DFT results

Task: estimate the PBEsol result for CuYO2 (No. 194) (in the CuInO2 lattice).
Answer: average distance from each atom to its closest neighbor 1.895 Å and average Y-site bond length (6 nearest neighbors) 2.201 Å

Task: estimate the PBEsol result for Zr2Ag (No. 139) (biaxially strained by -0.75% in the (001) plane).
Answer: V/N 20 A^3/atom
As measured, unstrained Zr2Ag (I4/mmm) has a volume of 21.08 Å³/atom (diffraction).

Q: What does WC give for rock-salt ScSe?
A: The density of states N(E) averaged over approximately E_F ± 0.4 eV is 0.578 states/eV per atom.

Q: What does PBEsol give for W3Re (No. 131)?
A: The density of states N(E) averaged over approximately E_F ± 0.2 eV is 0.732 states/eV per atom, the isotropic shear modulus μ (Hill approximation) is 139.1 GPa, the aggregate Young's modulus Y (VRH) is 366.1 GPa, the second-order elastic constant C11 is 607.7 GPa, the second-order elastic constant C12 is 192.6 GPa and the second-order elastic constant C13 is 193.4 GPa.